| formula | space group | case | functional | remark | result | measured |
|---|---|---|---|---|---|---|
| ErSCl | Pmmn | - | HSE06+D3(BJ) | - | net moment 1.00 μB/atom | - |
| PdAg5 | Cmmm | (100) surface, 6.1 Å film | vdW-DF2 | - | calculated band gap 0.00 eV | - |
| RuPtNiAl3 | P4mm | Pb substituting for Pt, 1 in 4 | r²SCAN+SOC | - | density of states within about 0.4 eV of the Fermi level 0.354 states/eV per atom | - |
| V3SiC | Pnma | (001) surface, 5.6 Å film | DFT-PBEsol | - | surface energy 3.04 J/m2 | - |
| Co₅CuAl₆ | Cmmm, #65 | - | DFT-HSE06 | - | calculated band gap 0.00 eV | - |
| AlB2-type ZrB₂ | P6/mmm, #191 | Zn-on-Zr substitution (Zn_{Zr}), 1 of 8 replaced | SevenNet-0 (machine-learned potential) | - | substitution energy 3.97 eV | - |
| MnFe₃CoPd₂Ni | C2/m, #12 | - | PBEsol+DMFT | - | largest lasting moment of a d shell in the paramagnet 3.447 μB; largest instantaneous moment of a d shell 3.623 μB | - |
| Cd5SSe3Te | Cm | neutral S-on-Se antisite (site 2 of 3), 30-atom cell, from the pure elements | PET-MAD-S 1.6+D3(BJ) (machine-learned potential) | - | defect formation energy -0.18 eV | - |
| Ti₂Co₃Ir₂Pt | C2/m, #12 | - | DFT-PBEsol | - | longitudinal speed of sound in a polycrystal 5.923 km/s; transverse speed of sound in a polycrystal 3.387 km/s; elastic Debye temperature 478.5 K | - |
| delafossite CuGaO₂ | R3̄m, #166 | Nb-on-Ga substitution (Nb_{Ga}), doped with 25% niobium | DFT-HSE06 | doubtful: the cells may differ in a second way, such as a distortion that only some of them made, so their differences needn't come from the stated change | calculated widest gap near the Fermi level 1.131 eV; calculated gap between filled and empty levels 0.317 eV | undoped CuGaO2 (R-3m): band gap = 2.55 eV (powder, optical absorption) |
| ZrSn₃S₆Se₂ | P3m1, #156 | - | mTASK | - | calculated widest gap near the Fermi level 1.387 eV; calculated gap between filled and empty levels 1.387 eV | - |
| Nb | Fd-3m | (111) surface, 6.6 Å film | r²SCAN+SOC | - | density of states within about 0.2 eV of the Fermi level 0.833 states/eV per atom | - |
| Fr₂NiCl₆ (110) surface | Fm3̄m, #225 | film 3.6 angstroms in thickness | DFT-HSE06 | - | mean distance to the nearest neighbour 2.515 Å; distance between the film's outermost nuclei 3.157 Å; shortest distance between two atoms 2.225 Å | - |
| SrLaO | P1̄, #2 | neutral La monovacancy (V_{La}) (site 1 of 2), supercell size: 36 atoms, reference: pure elements | DFT-PBEsol | - | defect formation energy 2.39 eV | - |
| AgIn₃As₂S₂ | P4̄m2, #115 | P-on-As substitution (P_{As}), 1 of 8 replaced | HISS | - | calculated widest gap near the Fermi level 1.086 eV; calculated gap between filled and empty levels 1.086 eV | - |
| ilmenite LiNbO₃ | - | Fe-on-Li substitution (Fe_{Li}), 1 of 8 replaced | DFT-HSE06 | - | net spin moment of the cell 3 μB; largest spin moment on one atom 3.578 μB | - |
| HfTiNbPd (110) surface | P4mm, #99 | film 11.5 angstroms in thickness | r²SCAN+D3(BJ)-ATM | - | density of states within about 0.2 eV of the Fermi level 1.108 states/eV per atom | - |
| Ta2PdAl3 | P63/mmc | (10-10) surface, 8.9 Å film | DFT-PBEsol | - | density of states within about 0.2 eV of the Fermi level 0.714 states/eV per atom | - |
| CeCoGe | P4/nmm, #129 | - | DFT-PBEsol | - | net moment 0.40 μB/atom | - |
| Ba₃SrNb₂O₉ | P3̄m1, #164 | Pt-on-Nb substitution (Pt_{Nb}), 1 of 4 replaced | DFT-r2SCAN | - | lattice constant a 5.946 Å; lattice constant c 7.572 Å; mean distance from the doped site to its 3 nearest neighbours 1.934 Å; change in volume per atom -1.519 % | - |
| Ag₄Si₂SeSTe₄ | Cm, #8 | - | PET-MAD-S 1.6 (machine-learned potential) | - | transverse speed of sound in a polycrystal 1.440 km/s; elastic Debye temperature 160.2 K | - |
| Ba₂CuGa₃Ge₄ | P4̄m2, #115 | La-on-Ba substitution (La_{Ba}), doped with 25% lanthanum | optB86b-vdW | doubtful | density of states within about 0.4 eV of the Fermi level 0.347 states/eV per atom | - |
| Ti3Se | I-4 | - | SevenNet-l3i5 (machine-learned potential) | without LO-TO splitting | top optical phonon 261 cm-1 | - |
| TaSnSSe₃ | P3m1, #156 | I-on-S substitution (I_{S}), 1 of 4 replaced | r²SCAN+D3(BJ) | doubtful: the average over energy may be far from the value at the Fermi level itself, and can even change the other way | density of states within about 0.4 eV of the Fermi level 0.273 states/eV per atom | - |